Computed values

1. monoclinic Cu10NiCo (C2/m, no. 12): mBEEF calculated band gap 0.00 eV
2. trigonal TiSi2Se6 (P-31m, no. 162): DFT (r2SCAN) volume per atom 20.7 Å³ per atom
3. tetragonal Be4PbSSe4 (I-4m2, no. 119): DFT-PBEsol calculated band gap 0.44 eV
4. Mg2Ge (P4/nmm): MACE-MPA-0 (machine-learned potential) E_form -0.18 eV per atom [experiment: Mg2Ge (Fm-3m): formation enthalpy = -120 kJ/mol (most negative of the published measurements)]
5. tetragonal NiZnNbTa (P4mm, no. 99): HISS+SOC calculated band gap 0.00 eV
6. monoclinic PbNaCl3 (Pm, no. 6): mBJ calculated direct band gap 4.924 eV
7. monoclinic Lu4O4HF3 (Pm, no. 6): hybrid DFT (HSE06) volume per atom 12.4 Å³ per atom
8. rhombohedral BiNa2LiBr6 (R3, no. 146): DFT-PBEsol m_e* 0.94 m0
9. Ca3SeC3 (Cmmm), +1% uniaxial strain along [010]: DSH calculated direct band gap 1.530 eV
10. orthorhombic NbWCN (Pmma, no. 51), lattice fixed to that of TaNbCN: DFT (r2SCAN) electrical resistivity at 300 K 19.8 uOhm cm
11. tetragonal NiNb (P4/nmm, no. 129): HISS (remark: without LO-TO splitting) highest Γ-point phonon frequency 271 cm-1
12. NbSn2PtSe8 (P2/m), on the lattice of NbSn2PtS8: r2SCAN+D3(BJ) softest optical mode frequency at q = 0 (negative if unstable) -91.06 cm-1
13. Mg4SnS5 (Immm): DFT (r2SCAN) E_form -1.37 eV per atom
14. rock-salt HfN (Fm-3m, no. 225), uniaxial strain ∥ [111]: +1.6%, transverse dimensions constant: DFT (r2SCAN) calculated band gap 0.00 eV [experiment: unstrained HfN (Fm-3m): band gap = 0 eV (a metal, no gap)]
15. tetragonal TaKAs2 (I-42d, no. 122), (001) biaxial strain, ε = -0.8%: DD-r2SCANH calculated direct band gap 1.136 eV
16. hexagonal GaPtZr (P63/mmc, no. 194): r2SCAN+rVV10 volume per atom 17.0 Å³ per atom